DFT results

Calculations on palladium platinum telluride (PdPtTe2) in P-3m1, No. 164 with DFT-r2SCAN yield a D_calc of 10.57 g/cm^3, an energy relative to competing phases of 119 meV atom⁻¹, a cohesive energy per atom of 3.87 eV atom⁻¹ and a density of states at the Fermi energy of 0.49 per eV per atom. With Boltzmann equation in the hybrid HSE06, we obtain for copper platinum oxide (CuPtO2) in Pmna, No. 53 (temperature: 300) (remark: without scattering by spins) an average lattice thermal conductivity at 300 K (HSE06) of 66.7 W m-1 K-1, a smallest eigenvalue of κ_lat (HSE06, phonon BTE, T = 300 K) of 56.61 W m-1 K-1 and an anisotropy factor κ_lat(max)/κ_lat(min) at T = 300 K from the BTE with the HSE06 hybrid functional of 1.27. Calculations on calcium lanthanum cerium nitride (CaLa2CeN4) in C2/m, No. 12 (temperature: 300) with derived from AMSET without the carriers' screening of phonons (r²SCAN's bands fitted to HSE06's, with spin-orbit coupling), and from the phonons' Boltzmann equation (r²SCAN) yield a figure of merit zT at 600 K and optimal electron doping, with κ_l scaled from its 300 K value of 0.47. With Boltzmann equation in PET-MAD, on a structure that the potential relaxed and DFT didn't, we obtain for thallium copper oxide (TlCuO) in I-4m2, No. 119 (temperature: 300) an avg. phonon linewidth/frequency (300 K, BTE, ML potential) of 11.63 %. With r²SCAN+rVV10, we obtain for BiSbS3 in R3m, No. 160 a calculated band-gap energy of 0.76 eV. Calculations on NiK3H4Br in P4/nmm, No. 129 with DFT-r2SCAN yield an enthalpy of formation of -0.64 eV atom⁻¹. With DFT-r2SCAN, we obtain for TlAuS in Cmce a magnetic moment of 0.00 μB per atom. With r²SCAN0, we obtain for potassium hafnium oxide (K2HfO3) in Cmcm, No. 63 a magnetic moment of 0.00 μB per atom. Calculations on protactinium osmium boride (PaOs3B) in P6_3/mmc, No. 194 with r²SCAN+rVV10 yield a D_calc of 18.24 g/cm^3, an energy relative to competing phases of 89 meV atom⁻¹, a cohesive energy per atom of 8.12 eV atom⁻¹ and a density of states at the Fermi energy of 0.27 per eV per atom. Calculations on Ga4Zn3CuBa16N16 in P-1, No. 2 with optB86b-vdW yield an enthalpy of formation of -0.62 eV atom⁻¹. With r²SCAN+rVV10, we obtain for W2LiO4Br5 in P-1, No. 2 a magnetic moment of 0.00 μB per atom. Calculations on Bi2O3 in I213 with a learned potential, on a structure that the potential relaxed and DFT didn't yield a mean atomic volume of the structure optimised with a machine-learned potential and not with DFT of 17.57 Å^3/atom, a MLIP formation energy (MLIP-relaxed structure, no DFT relaxation) of -1.079 eV atom⁻¹ and a MLP-predicted formation energy with respect to competing phases for a structure relaxed by the MLP only, without DFT of 103 meV atom⁻¹. Experiment gives Bi2O3 (P-421c) a volume of 16.88 Å³/atom (diffraction). Experiment gives Bi2O3 (α (bismite), P21/c) a formation enthalpy of -573.9 kJ/mol (298 K). Calculations on NaKHF in R3m, No. 160 with DFT-r2SCAN yield a magnetic moment of 0.00 μB per atom. Calculations on iridium silicide (IrSi2) in Fm-3m, No. 225 with DFT-r2SCAN yield a D_calc of 9.02 g/cm^3, a cohesive energy per atom of 6.02 eV atom⁻¹ and a density of states at the Fermi energy of 0.305 per eV per atom. Calculations on BaMoO4 in P21/c with r²SCAN+U yield a D_calc of 4.66 g/cm^3 and an energy relative to competing phases of 35 meV atom⁻¹. In the lab, BaMoO4 (scheelite, I41/a) shows a density of 4.87 g/cm³ (X-ray density, X-ray diffraction). With DFT-r2SCAN, we obtain for sodium tantalum selenide (NaTaSe2) in P6_3/mmc, No. 194 a mean atomic volume of 20.2 Å^3/atom. With r²SCAN+rVV10, we obtain for TaZn3 in Pm-3m a spin polarization of the current (negative for minority spin) of 0.00 %, a Fermi velocity (RMS average) of 6.87 10⁵ m/s, an ω_p,min over all directions of 4.91 eV, a ρλ figure of merit of 14.9 10⁻¹⁶ Ω m², a ρ_0λ along the optimal transport axis of 14.9 10⁻¹⁶ Ω m² and a worst-axis ρλ product of 14.9 10⁻¹⁶ Ω m². Calculations on strontium bismuth tantalate (SrBi2Ta2O9) in I4/mmm, No. 139 with DFT-HSE06 yield a magnetic moment of 0.00 μB per atom. Calculations on Y2O2Te in P-3m1 with DFT-r2SCAN yield a mean atomic volume of 19.0 Å^3/atom. Calculations on ordered Mg0.5Zn0.5S in P-4m2, No. 115 (temperature: 300) with DFT-r2SCAN yield a LTC in the direction of easiest heat flow at 300 K from the phonon Boltzmann equation at the r2SCAN level of 18.80 W m-1 K-1, an average lattice thermal conductivity κ_L at 300 K without isotope scattering (Boltzmann transport equation, r2SCAN) of 18.48 W m-1 K-1, a four-phonon contribution to the total scattering rate of heat-carrying phonons at 300 K (BTE, r2SCAN) of 9.5 %, a cutoff MFP giving half of the total lattice thermal conductivity at 300 K by the BTE with the r2SCAN meta-GGA of 95.6 nm, an a-axis lattice thermal conductivity at 300 K (r2SCAN, phonon BTE) of 18.80 W m-1 K-1 and a lattice thermal conductivity along the b axis at 300 K (BTE, r2SCAN) of 18.80 W m-1 K-1. With a fit to the RPA's screening (on r²SCAN's bands), we obtain for SrN2H6Te in C2/c, No. 15 an inverse range of the dielectric screening of 1.17 Å⁻¹. With DFT-HSE06, we obtain for Ag2SiS3 in Cmc21 a calculated minimum direct band gap of 2.82 eV and a calculated band gap with SOC of 2.31 eV. With DFT-r2SCAN, we obtain for ScCdCuTl2Te4 in R3m, No. 160 a D_calc of 6.72 g/cm^3, an energy relative to competing phases of 36 meV atom⁻¹ and a cohesive energy per atom of 3.12 eV atom⁻¹. With DFT-r2SCAN, we obtain for the (140) surface of Y2TaReB8 in Pmc21 an E_surf of 2.49 J m⁻².